First-principles data

* Ta3NbC2N2 (space group I4/mmm): DFT-PBEsol volume 10.7 Å³ per atom
* wurtzite AlAs (space group P6$_{3}$mc, no. 186): DFT-PBEsol volume 22.9 Å³ per atom [measured: AlAs (F-43m): volume 22.67 Å³/atom (diffraction)]
* hexagonal CdTe: PET-MAD-S 1.6 (machine-learned potential) volume 35.2 Å³ per atom [measured: CdTe (F-43m): volume 34.01 Å³/atom (diffraction)]
* Ga$_{2}$TeSe (space group R3m, no. 160): PBEsol+D3 volume 26.4 Å³ per atom
* zincblende GaAs: PET-OMAD-S (machine-learned potential) volume 22.7 Å³ per atom [measured: volume 22.59 Å³/atom (diffraction)]
* ZrS$_{2}$ (space group P2$_{1}$/c, no. 14): DFT-r2SCAN volume 20.7 Å³ per atom
* Cs2PdHgICl5 (space group I4mm): PW91 volume 33.5 Å³ per atom
* Si$_{3}$Ge (space group P-4m2, no. 115): PW91 volume 21.2 Å³ per atom
* Ga$_{3}$As$_{2}$P (space group I-4m2, no. 119): DFT-r2SCAN volume 21.9 Å³ per atom
* Al₄S₂SeTe (space group Pm, no. 6): DFT-PBEsol volume 25.9 Å³ per atom
* Ti$_{2}$CN (space group P4/mmm, no. 123): DFT-r2SCAN volume 9.8 Å³ per atom
* Sc$_{2}$AsPO$_{8}$ (space group I-4m2, no. 119): DFT (LDA) volume 10.7 Å³ per atom
* Fe$_{4}$Co (space group C2/m, no. 12): MACE-MPA-0 (machine-learned potential) volume 11.8 Å³ per atom
* FeB-type TiSi (space group Pnma): SevenNet-l3i5 (machine-learned potential) volume 14.9 Å³ per atom
* Au4Br3Cl (space group Imm2): DFT-PBE volume 31.4 Å³ per atom
* Ta$_{2}$AsP (space group Imm2, no. 44): DFT-r2SCAN volume 16.5 Å³ per atom